At the revPBE+D3 level, beta-MnS (F-43m) (remark: D3 may have made this false) shows a cell length a of 5.347 Å. When it is measured, a = 5.6 Å (zincblende, 298 K, red form).
At the LDA level, rock-salt PbTe (Fm-3m) shows an electronic dielectric constant of 32.9. When it is measured, the electronic permittivity is 33 (cubic).
According to PBE0, Sr-åkermanite (MgSr2Si2O7) (P-421m) has an atomic volume of 13.9 Å3/atom. Measurements on MgSr2Si2O7 (P-421m) find a volume of 13.81 Å³/atom (293 K, diffraction).
At the r²SCANh level, delafossite CuLaO2 (remark: without LO-TO splitting) shows a highest-frequency Γ mode without LO–TO splitting of 657 cm-1. As measured, it has a highest zone-centre phonon of 652 cm⁻¹ (3-layer polytype, powder, Raman).